Simulation summary

| Compound | Symmetry | System | Functional | Work function [eV] | experiment |
|---|---|---|---|---|---|
| 2H-vanadium(IV) sulfide | - | 2D sheet, 1 layer thick | rev-vdW-DF2 | 6.13 | - |
| HfZrC2 | R-3m | (10-10) surface, 4.7 Å film | DFT-PBE | 3.49 | - |
| CrSi | P63/mmc | (11-20) surface, 4.2 Å film | DFT (LDA) | 4.95 | CrSi (P213): work function 3.47 eV (298 K) |
| FeSi-type osmium monosilicide | - | (001)-oriented surface, 4.8 Å thick film | DFT-PBE | 4.97 | - |
| Pt2Mo-type VNi2 | Immm | (110) surface, 10.2 Å film | DFT (r2SCAN) | 4.95 | - |
| titanium(III) nitride | - | (001)-oriented surface, 4.2 Å thick film | DFT-PBE | 2.64 | TiN (Fm-3m): work function 4.5 eV (approximate value) |
| gallium monoselenide | P6₃/mmc, No. 194 | (101̄0)-oriented surface, 13.3 Å thick film | DFT-PBE | 4.82 | GaSe (P-6m2): work function 5.2 eV (ultraviolet photoemission in ultrahigh vacuum) |
| TaWN2 | P-6m2 | (11-20) surface, 8.7 Å film | DFT-PBEsol | 4.50 | - |